Simulation summary

- VSTe [#187]: r2SCAN+rVV10 mean atomic volume 21.5 Å³ per atom
- MgScZn₂ [#225]: HSEsol mean atomic volume 17.3 Å³ per atom
- ZrTaAg [#129]: HSE06 mean atomic volume 19.3 Å³ per atom
- Hg₂Be₃S₂Te₃ [#44]: r2SCAN mean atomic volume 23.6 Å³ per atom
- Pb3CdSn2Se6 [Amm2]: PBEsol mean atomic volume 26.9 Å³ per atom
- GaAlTeSSe [#1]: HISS mean atomic volume 26.2 Å³ per atom
- PdPt3S8 [P-3m1]: SCAN+rVV10 mean atomic volume 18.7 Å³ per atom
- CdPb₃Sn₂S₆ [#6], at 3 GPa: BLYP mean atomic volume 26.2 Å³ per atom
- hexagonal diamond Si [P63/mmc], -0.5% uniaxial strain along [0001]: modified Tersoff (force field) mean atomic volume 19.9 Å³ per atom; vs measured: unstrained Si (Fd-3m): volume = 20.02 Å³/atom (diffraction)
- TiMo₂Co [#44]: EAM (force field) mean atomic volume 15.3 Å³ per atom
- HfTaGe [#46]: PBEsol mean atomic volume 17.5 Å³ per atom
- Mg6NPSb2 [Fm-3m]: PBEsol mean atomic volume 19.2 Å³ per atom
- zinc-blende BeS [#216], -1% biaxial strain in the (110) plane: OFR2 mean atomic volume 14.1 Å³ per atom
- W₂IrNi [#25]: HSE06 mean atomic volume 14.0 Å³ per atom
- HfZr₂Ag [#65]: PET-MAD-S 1.6 (machine-learned potential) mean atomic volume 21.7 Å³ per atom
- In₂CO [#122]: PBEsol mean atomic volume 16.3 Å³ per atom